crystal & symmetry & case & experiment & theory & remark & result \\
\hline
Na$_{2}$CdGe$_{2}$S$_{6}$ & Cc & with r2SCAN cell and atomic positions & - & hybrid DFT (HSE06) & - & calculated E$_{g}$ 3.43 eV \\
Ba$_{3}$Tb$_{2}$P$_{4}$S$_{16}$ & Pbcn & with r2SCAN cell and atomic positions & - & G₀W₀@r²SCAN & 4f levels left out & calculated E$_{g}$ 4.12 eV \\
orthorhombic tin selenide & Pnma & r2SCAN+rVV10 optimized structure & smallest direct gap = 1.05 eV (orthorhombic layered Pmcn, 300 K, polarised white-light reflection/transmission) & G₀W₀@r²SCAN & - & calculated minimum direct energy gap 1.52 eV \\
Li2CdGeS4 & Pmn21 & - & - & optB86b-vdW & - & heat of formation -0.90 eV/atom \\
Eu$_{2}$ZnGe$_{2}$OS$_{6}$ & P-42$_{1}$m & - & a = 9.397, c = 6.159 Å (powder XRD) & DFT (r2SCAN) & - & lattice constant a 9.369 Å; cell parameter along the c axis 6.147 Å \\
orthorhombic SiSe2 & Ibam & on the r2SCAN+rVV10 structure & - & PBEsol-1/2 & - & calculated minimum direct energy gap 2.68 eV \\
Sr$_{2}$YbNbO$_{6}$ & P2$_{1}$/c & - & volume = 13.83 Å³/atom (295 K, diffraction) & PBE0 & - & average volume per atom 13.8 A^3/atom \\
alpha-cobalt orthosilicate & - & - & shear modulus = 62 GPa (ultrasonic resonance), Poisson's ratio = 0.317 (300 K, isotropic, derived from measured elastic moduli) & r²SCAN+rVV10 & - & rigidity modulus μ of the isotropic aggregate 63.7 GPa; polycrystalline Young's modulus E 168 GPa; Poisson coefficient ν in the isotropic approximation 0.321; C$_{11}$ 205 GPa; C$_{12}$ 108 GPa; C$_{13}$ 116 GPa \\
TlSe-type thallium indium diselenide & - & - & C11 = 42.11 GPa (single crystal, ultrasonic pulse-echo overlap), C12 = 12.59 GPa (single crystal, ultrasonic pulse-echo overlap), C13 = 8.93 GPa (single crystal, ultrasonic pulse-echo overlap) & HSE06+D3 & - & rigidity modulus μ of the isotropic aggregate 18.6 GPa; polycrystalline Young's modulus E 47.1 GPa; Poisson coefficient ν in the isotropic approximation 0.266; C$_{11}$ 54.7 GPa; C$_{12}$ 18.1 GPa; C$_{13}$ 18.6 GPa \\
bismuth orthosilicate & I-43d & - & - & r²SCAN+rVV10, corrected for spin-orbit coupling & - & heat of formation -2.12 eV/atom \\
orthorhombic LuFeO$_{3}$ & - & - & saturation moment per atom = 0.0108 μB (orthoferrite, in a saturating field, weak ferromagnetic moment of canted antiferromagnet) & PBE0 & in its own antiferromagnetic order & net magnetization 0.00 μB/atom \\
rubidium chlorate & R3m & - & - & PBE+D3 & - & maximum Gamma-point phonon wavenumber with the LO-TO correction 976 cm⁻¹ \\
CeCu2Si2 & I4/mmm, tetragonal & - & - & revPBE+D3 & - & heat of formation -0.59 eV/atom \\
La$_{2}$ZrS$_{5}$ & Pnma & - & - & rVV10 & - & calculated E$_{g}$ 1.13 eV \\
KNbO3 & Pm-3m & - & KNbO3 (orthorhombic, Amm2): bulk modulus = 143 GPa (300 K, isothermal, Murnaghan fit up to 12 GPa, X-ray diffraction under pressure) & BEEF-vdW & - & compression modulus 167 GPa \\
celestine (strontium sulfate) & Pnma & - & a = 8.377, b = 5.35, c = 6.873 Å (diffraction, on the paper's own axes) & r²SCANh & - & lattice constant a 8.339 Å; cell length b 5.348 Å; cell parameter along the c axis 6.869 Å \\
pyrite-type platinum diantimonide & Pa-3 & - & Debye temperature = 325 K (single crystal, 300 K, calorimetric, approximate, n-type, n = 2.26e18 cm-3 at 77 K, heat capacity) & rVV10 & - & longitudinal acoustic velocity (v$_{L}$) 4.03 km/s; transverse elastic wave velocity 2.25 km/s; Debye temperature 255 K \\
fcc palladium & - & - & a = 3.89 Å (fcc, 298 K) & r²SCAN+D4 & - & lattice constant a 3.902 Å \\
rubidium tetrachloroaurate & C2/c & - & optical gap = 2.37 eV (layered ABX4 type, monoclinic, powder absorption spectroscopy) & MS2 & - & calculated E$_{g}$ 2.40 eV \\
AlB2-type titanium diboride & P6/mmm & - & volume = 8.59 Å³/atom (diffraction) & SCAN & - & average volume per atom 8.5 A^3/atom \\
calcium dialuminate & C2/c & - & - & vdW-DF2 & - & calculated minimum direct energy gap 3.79 eV \\
K$_{2}$Ce(PO$_{4}$)$_{2}$ & I4$_{1}$/amd & - & - & DFT (r2SCAN) & - & cohesive energy 5.49 eV/atom \\
NaVSi$_{2}$O$_{6}$ pyroxene & - & - & bulk modulus = 114.7 GPa (single crystal, single-crystal XRD in diamond-anvil cell to 11 GPa) & optB88-vdW, Reuss's bound, as under hydrostatic pressure & - & compression modulus 111 GPa \\
diopside (CaMgSi2O6) & C2/c & - & - & BEEF-vdW & - & calculated minimum direct energy gap 5.18 eV \\